Calculated properties

formula, space group, system, theory, remark, formation energy [eV atom⁻¹], experiment
alpha-quartz silicon(IV) oxide, -, -, MACE-MPA-0 (machine-learned potential), -, -2.97, "formation enthalpy -3.1463 eV/atom (c II, 298.15 K, crystalline form stable below 848 K)"
PdSn4, Ccce, -, r2SCAN meta-GGA, -, -0.15, formation enthalpy -135 kJ/mol
CdTiCl6, C2, "atomically thin sheet, layer count 1", LAK, doubtful: it includes the strain energy of another functional's geometry, -1.69, -
potassium bismuth disulfide (KBiS2), R-3m, -, GGA-PBEsol, doubtful: it includes the strain energy of another functional's geometry, -0.84, -
SiGe5N8, I-4, -, PET-OMAD-S+D3(BJ) (machine-learned potential), -, -0.41, -
Si3Ge3N8, Pm, -, GGA-PBE, doubtful: it includes the strain energy of another functional's geometry, -0.55, -
MnSnCl6, R3, -, rev-vdW-DF2, -, -1.13, -
La3YAl8, P-4m2, -, GGA-PBE, -, -0.50, -
Au5CuSn6, R-3, -, LAK, doubtful: it includes the strain energy of another functional's geometry, 0.05, -
TaAl, R-3m, -, GGA-PBE, -, -0.07, TaAl (phase not stated): formation enthalpy -0.416 eV/atom (298 K)
RuCoNi3Al5, Amm2, -, GGA-PBEsol, doubtful: it includes the strain energy of another functional's geometry, -0.65, -
K2ReI4Cl2, I4/mmm, -, RPBE, doubtful: it includes the strain energy of another functional's geometry, -1.01, -
InAlO3, R32, -, GGA-PBEsol, -, -2.28, -
SiGe, C2/m, -, DFT-LDA, doubtful: it includes the strain energy of another functional's geometry, 0.02, -
HfTiSn2S8, C2/m, -, GGA-PBE, -, -0.85, -
ScAlN2, C2/m, -, r2SCAN+D3(BJ), -, -1.77, -
Ga3Al4P2As5, Cm, -, GGA-PBEsol, -, -0.41, -
Mg2HgZn2Te5, R3m, -, PBEsol+D3(BJ), -, -0.35, -
2H-stannic sulfide, -, -, DFT-LDA, doubtful: it includes the strain energy of another functional's geometry, -0.50, formation enthalpy -40 kcal/mol (298 K)
BiSbSeTe2, R3m, "atomically thin sheet, layer count 1", revPBE+D3(BJ), -, -0.14, -
vanadium diantimonide (VSb2), I4/mcm, -, DFT-LDA, doubtful: it includes the strain energy of another functional's geometry, -0.08, -
ZrTi2N3, P-3m1, -, SevenNet-0 (machine-learned potential), -, -1.72, -
Ga3Al3As2P4, Cm, -, r2SCAN meta-GGA, doubtful: it includes the strain energy of another functional's geometry, -0.59, -
NaLiNb2Br12, Pc, "atomically thin sheet, layer count 1", MACE-MPA-0+D3(BJ) (machine-learned potential), -, -1.26, -